We ran the Hubbard-I limit (on PBEsol, with multiplets scaled to measurement) on orthorhombic Sm7Hg6Si2 in Cmmm and found that its energy of the unoccupied 4f level above the Fermi level is 0.55 eV and its rare-earth valence (Hubbard-I) is 3.